Experimentally, Sc2O3 (Ia-3) has a volume of 11.96 Å³/atom (diffraction). According to PBEsol, cubic scandium(III) oxide (space group Ia-3, #206) has an average volume per atom of 11.8 Å³ per atom.

According to PET-MAD-S 1.6 (machine-learned potential), AlSb (aluminum antimonide) (space group F-43m, #216) (-1% [111] uniaxial strain) has an E<sub>strain</sub> of 0.597 meV per atom and a σ (uniaxial, tension positive) of -0.749 GPa.

At the PBEsol level, TaTiC2 (space group P4/mmm) (at 5 GPa) shows an electronic density of states near the Fermi level (within about 0.2 eV) of 0.289 states/eV per atom and an avg. Fermi velocity v<sub>F</sub> of 7.069 10⁵ m/s.

According to PBEsol, Al<sub>4</sub>Cu<sub>3</sub>Pt (space group P4/mmm, #123) (under biaxial strain of +3% in the (001) plane) has an a of 3.185 Å, a unit cell dimension c of 10.86 Å, a ρ<sub>calc</sub> of 7.441 g/cm^3, an avg. NN distance r<sub>NN</sub> of 2.621 Å, a minimum first-shell distance around Pt of 2.650 Å and a distance from Pt to its farthest first-shell neighbor of 3.185 Å.

At the LAK level, MoTiNb<sub>2</sub>O<sub>8</sub> (space group Pmmm, #47) shows an electronic density of states near the Fermi level (within about 0.4 eV) of 0.311 states/eV per atom, a spin polarization near the Fermi level of 34.73 % and a maximum local spin moment of 1.733 μ_B.

According to r²SCAN, RuAsP (space group Pmn2<sub>1</sub>, #31) has an average volume per atom of 15.7 Å³ per atom.

According to PBE+SOC, Y3AlN4 (space group R-3m) (remark: doubtful: it includes the strain energy of another functional's geometry) has a ΔH<sub>f</sub> of -1.45 eV/atom.

At the r²SCAN level, YLuAl2O6 (space group P21/c) shows an a of 5.227 Å, a unit cell dimension b of 5.261 Å, a unit cell dimension c of 10.16 Å, a ρ<sub>calc</sub> of 5.702 g/cm^3, an avg. NN distance r<sub>NN</sub> of 1.845 Å and a conventional unit cell angle β of 120.4 °.